Compound & Space group & System & experiment & Theory & Remark & Result \\
\hline
AgAl & R-3m & (11-20) surface, 7.3 Å film & - & PBEsol & - & electronic density of states near the Fermi level (within about 0.2 eV) 0.317 states/eV per atom \\
SiGe3O8 & C2, no. 5 & - & - & HSE06 & - & theoretical energy gap 5.5 eV \\
alpha-SnO & P4/nmm, no. 129 & 2D sheet, 4 layers thick & - & PBE+D3(BJ) & - & cleavage energy 0.6 J/m2 \\
Pt3S2Se4 & P-3m1 & neutral Se vacancy (site 2 of 2), 36-atom cell & - & GFN1-xTB (tight binding) & - & electronic density of states near the Fermi level (within about 0.4 eV) 0.349 states/eV per atom \\
InAlN2(110) surface & I-42d, no. 122 & 5.0 Å slab & - & PBE+rVV10L & - & electron affinity 4.4 eV \\
GaAl2Sb3 & P3m1 & (11-20) surface, 6.5 Å film & - & HSE06 & - & VBM depth below vacuum 5.3 eV \\
Pt2CdSn & P-6m2, no. 187 & - & - & LAK & - & electronic density of states near the Fermi level (within about 0.4 eV) 0.320 states/eV per atom \\
Tl3Al3Se5Te & Cm, no. 8 & - & - & PBE+D3(BJ) & - & volume 28 Å3/atom \\
Ge3Si3N8 & P-6, no. 174 & Al_Ge, sublattice concentration 1/6 & - & AM05 & doubtful: the moment doesn't fit the electron count, so bands are partly filled on this k-mesh & net spin magnetization integrated over the cell 0.845 μB; maximum local spin moment 0.179 μB \\
PdNi & R-3m & - & - & r²SCAN & - & electronic density of states near the Fermi level (within about 0.2 eV) 0.580 states/eV per atom; average electron speed at the Fermi level 4.913 10⁵ m/s; spin polarization around the Fermi energy -50.32 %; maximum local spin moment 1.015 μB \\
hcp Mn & P63/mmc & (0001) surface, 4.0 Å film & Mn (I-43m): work function = 3.83 eV (recommended value) & PBE & doubtful & workfunction 4.9 eV \\
GeSi2C3 & P3m1 & neutral Ge vacancy, 24-atom cell & - & LDA & doubtful: the moment doesn't fit the electron count, so bands are partly filled on this k-mesh & net spin magnetization integrated over the cell 0.823 μB; maximum local spin moment 0.179 μB \\
HfZr5N6 & Pmmm, no. 47 & O_N (site 4 of 4), sublattice concentration 1/12 & - & AM05 & doubtful: it includes the strain energy of another functional's geometry & substitution energy E_sub -1.2 eV \\
Zn2AsBr(11-20) surface & R3m, no. 160 & 10.1 Å slab & - & r2SCAN+rVV10 & - & VBM depth below vacuum 5.2 eV \\
Al3BiAsSb(11-20) surface & P3m1, no. 156 & 8.6 Å slab & - & LDA & - & VBM depth below vacuum 5.0 eV \\
Al3In3WO12 & R3 & - & - & r²SCAN & - & D_calc 6.383 g/cm3; mean nearest-neighbour distance 1.915 Å; cell parameter a 9.259 Å; cell parameter along the c axis 8.424 Å; mean interatomic distance between aluminum and its 6 nearest neighbouring atoms 2.038 Å; mean interatomic distance between indium and its 6 nearest neighbouring atoms 2.193 Å \\
GeSiO4(010) surface & P21/c, no. 14 & 4.3 Å slab & - & SevenNet-0 (machine-learned potential) & - & specific surface energy 0.8 J/m2 \\
Cu2ZnSnS4 & I-4 & In substituting for Zn, 1 in 4 & - & PBEsol & - & cell parameter a 5.426 Å; cell parameter along the c axis 10.85 Å; average nearest-neighbor distance at the 4-coordinate dopant site 2.483 Å; volume change per atom 2.657 % \\
As2Sb2SeTe4S & - & 2D sheet & - & PBEsol & - & mixing energy relative to isostructural As2Sb2SeTe5 and As2Sb2SeS5 sheets 13.45 meV/atom \\
Pb8SnSiGe2 & I4/mmm & - & - & PBE & - & theoretical energy gap 0.0 eV \\
CoCuAs4(110) surface & P-1, no. 2 & 8.7 Å slab & - & PBE & - & mean nearest-neighbour distance 2.341 Å; separation of the film's two opposite outermost atomic planes 6.763 Å; shortest interatomic contact 2.285 Å \\
Ga5As2Sb3(100) surface & Imm2, no. 44 & 4.2 Å slab & - & WC & - & VBM depth below vacuum 4.9 eV \\
Al4P2AsSb & R3m & (11-20) surface, 10.0 Å film & - & revPBE+D3(BJ) & - & electron affinity 4.5 eV \\
Ag2S & Cmcm, no. 63 & - & Ag2S (P21/c): band gap = 1.1 eV (approximate) & HSE06@PBE & - & theoretical energy gap 1.5 eV \\
ZrTiSi2 & Pmn21, no. 31 & - & - & PBE & doubtful: it includes the strain energy of another functional's geometry & formation energy -0.8 eV per atom \\
NiCu2Al & R-3m, no. 166 & - & - & EAM (force field) & - & volume 13 Å3/atom \\
Ga3PAs2 & Imm2 & (100) surface, 3.9 Å film & - & PBEsol & - & specific surface energy 0.6 J/m2 \\
C11b WSi2 & - & - & formation enthalpy = -92 kJ/mol (MoSi2-type, C11b, 298 K) & r²SCAN & doubtful: it includes the strain energy of another functional's geometry & formation energy -0.3 eV per atom \\
Bi2Sb2SeTe5 & P1 & neutral Bi-on-Sb antisite (next to 1 Se and 5 Te), 30-atom cell & - & LDA & - & theoretical occupied-unoccupied gap 0.161 eV \\
Ni3Sn(100) surface & Pmmn, no. 59 & 4.3 Å slab & - & PBE & - & mean nearest-neighbour distance 2.524 Å; separation of the film's two opposite outermost atomic planes 2.632 Å; shortest interatomic contact 2.470 Å \\
Sr3Ta2NbO9 & P-3m1 & - & - & r2SCAN+rVV10 & - & theoretical energy gap 0.0 eV \\
Au(111) surface & Fm-3m, no. 225 & 4.7 Å slab & bulk Au (Fm-3m): band gap = 0 eV (a metal, no gap) & rSCAN & - & theoretical energy gap 0.0 eV \\